crystal	space group	case	experimental value	method	remark	result
Mo1 Se2	-	sheet, -0.5% equibiaxial in-plane strain	-	HSE06@PBE	-	valence band maximum below the vacuum level 5.4 eV
trigonal ordered Si0.5Sn0.5	P-3m1, trigonal	-	-	PBE	-	lattice constant a 4.209 Å; c-axis lattice parameter 7.183 Å; ρ_calc 4.424 g/cm^3; average nearest-neighbor distance 2.567 Å
KCdSb	P4/nmm	-0.75% uniaxial strain along [110]	-	AM05	-	volume per atom 32 Å³/atom
triclinic ordered Sb2Se0.5Te2.5	P1, triclinic	-	-	HSE06	-	calculated energy band gap 0.4 eV
wurtzite ZnSe	P63mc	-0.5% uniaxial strain along [0001]	unstrained ZnSe (P63mc): volume = 22.39 Å³/atom (diffraction)	PET-OMAD-S (machine-learned potential)	-	volume per atom 22 Å³/atom
trigonal ordered HfS0.5Se1.5	P-3m1, trigonal	(0001) plane strained biaxially by -1%	-	PBE+D3(BJ)	-	volume per atom 23 Å³/atom
WMo2ReS8	Pmm2	+0.75% uniaxial strain along [001]	-	PBE+D3(BJ)	-	lattice constant a 3.132 Å; b 12.06 Å; c-axis lattice parameter 5.497 Å; ρ_calc 6.548 g/cm^3; average nearest-neighbor distance 2.395 Å; shortest S–neighbor distance in the first coordination shell 2.373 Å
orthorhombic Fe1 H2 Ti1	Cmmm, orthorhombic	initial space group P2/m	-	PBE	not the ground state; doubtful	b 7.006 Å
trigonal C3 Nb4 Ti2	P-3m1, trigonal	-	-	PET-OMat-S (machine-learned potential)	-	heat of formation -0.6 eV per atom
rhombohedral Li1 Na1 Nb2 O6	R3, rhombohedral	+2% biaxial strain in (0001), no Poisson relaxation	-	PBEsol	-	strain energy 5.604 meV per atom; average in-plane stress (tensile positive) 4.146 GPa
ScInO3	R3c	-	-	PBEsol	-	ρ_calc 5.657 g/cm^3; average nearest-neighbor distance 2.074 Å; lattice constant a 5.410 Å; c-axis lattice parameter 14.44 Å; average distance from the Sc site to its 6 nearest neighbors 2.128 Å
tetragonal Ni2 O5 Sb1	I4_1/amd, tetragonal	-	-	r2SCAN	-	largest single-site spin moment (m_max) 1.430 μB
tetragonal C2 Hf1 Si1	P-4m2, tetragonal	-	-	PBE	-	minimum optical phonon frequency ω_min at the Γ point (imaginary modes negative) 215.0 cm-1
fluorite-type LuH2	Fm-3m, cubic	(110) plane strained biaxially by +1.5%	unstrained LuH2 (fluorite, Fm-3m): density = 9.22 g/cm³	r2SCAN	-	ρ_calc 9.232 g/cm^3; average nearest-neighbor distance 2.170 Å; shortest Lu–neighbor distance in the first coordination shell 2.170 Å; longest Lu–X distance (X = first-shell neighbor) 2.187 Å; out-of-plane strain normal to (110) -0.696 %
orthorhombic Ni2Ge	-	(100) plane strained biaxially by +1%	-	PBE	-	volume per atom 12 Å³/atom
tetragonal As3 Ga1 In2	I-4m2, tetragonal	(001) plane strained biaxially by +1.2%	-	PBEsol	-	strain energy 1.829 meV per atom; average in-plane stress (tensile positive) 0.938 GPa
ScInAl2N4	P3m1	-1% biaxial strain in the (10-10) plane	-	PBE	-	calculated Eg^dir 1.658 eV
trigonal Mg2 O3 Zn1	P-3m1, trigonal	-	-	RPBE	-	volume per atom 10 Å³/atom
InSc3N4	P-6m2	-	-	RPBE	-	average electron effective mass 0.25 m₀
monoclinic N4 Nb1 Ti2 V1	C2/m, monoclinic	-	-	MACE-MPA-0 (machine-learned potential)	-	arithmetic mean of the Voigt and Reuss shear moduli 129.3 GPa; VRH Young's modulus 328.6 GPa; ν (Hill average) 0.271; longitudinal wave speed cL in a polycrystal 8.038 km s⁻¹; vt (polycrystal) 4.508 km s⁻¹; θD^el 701.7 K
trigonal Mg1 S1 Se1 Zn1	P3m1, trigonal	-	-	MACE-MPA-0 (machine-learned potential)	without LO-TO splitting	highest-frequency Γ mode without LO–TO splitting 328 cm-1
trigonal Mo1 S3 Se1 W1	P3m1, trigonal	-	-	MACE-MPA-0+D3(BJ) (machine-learned potential)	-	volume per atom 18 Å³/atom
GeSSe	C2/m	-	-	PBE+D3(BJ)	-	heat of formation -0.3 eV per atom
tetragonal O4 Sc1 Ta1	P-4m2, tetragonal	-	-	PBE	doubtful	average electron effective mass 0.69 m₀
orthorhombic Hf1 Si1	Cmmm, orthorhombic	Amm2 starting geometry	-	PBEsol	-	electronic density of states near the Fermi level (within about 0.4 eV) 0.494 states/eV per atom
Ta2TiCo9	P-3m1	+1.2% uniaxial strain along [0001]	-	EAM (force field)	-	strain energy 1.457 meV per atom; uniaxial stress (+ tensile, − compressive) 3.135 GPa
WMo3SeTe7	P3m1	-3% uniaxial strain along [11-20]	-	rev-vdW-DF2	-	lattice constant a 3.495 Å; c-axis lattice parameter 28.05 Å; ρ_calc 8.231 g/cm^3; average nearest-neighbor distance 2.689 Å; shortest W–neighbor distance in the first coordination shell 2.719 Å; longest W–X distance (X = first-shell neighbor) 2.740 Å
rhombohedral Mo4 Ti1	R-3m, rhombohedral	at 2 GPa	-	PBEsol	-	lattice constant a 2.962 Å; c-axis lattice parameter 30.83 Å; ρ_calc 9.180 g/cm^3; average nearest-neighbor distance 2.649 Å; shortest Mo–neighbor distance in the first coordination shell 2.635 Å; longest Mo–X distance (X = first-shell neighbor) 2.962 Å
tetragonal Al2 Ba3 Hf3 N2	P-4m2, tetragonal	-	-	PBE	-	lattice constant a 4.814 Å; c-axis lattice parameter 10.27 Å; ρ_calc 7.184 g/cm^3; average nearest-neighbor distance 2.561 Å
columbite-type SnO2	-	at 6 GPa	SnO2 (P42/mnm) at ambient pressure: volume = 11.92 Å³/atom (diffraction)	PBE	-	volume per atom 12 Å³/atom
hexagonal ordered Hf0.5Ti0.5N	P-6m2, hexagonal	-	-	PBE	-	heat of formation -1.6 eV per atom
monoclinic H2 Na2 O1 Te1	Pm, monoclinic	-	-	PBEsol	-	ρ_calc 3.015 g/cm^3; average nearest-neighbor distance 1.662 Å; lattice constant a 4.530 Å; b 4.671 Å; c-axis lattice parameter 4.986 Å; β (conventional cell) 90.34 deg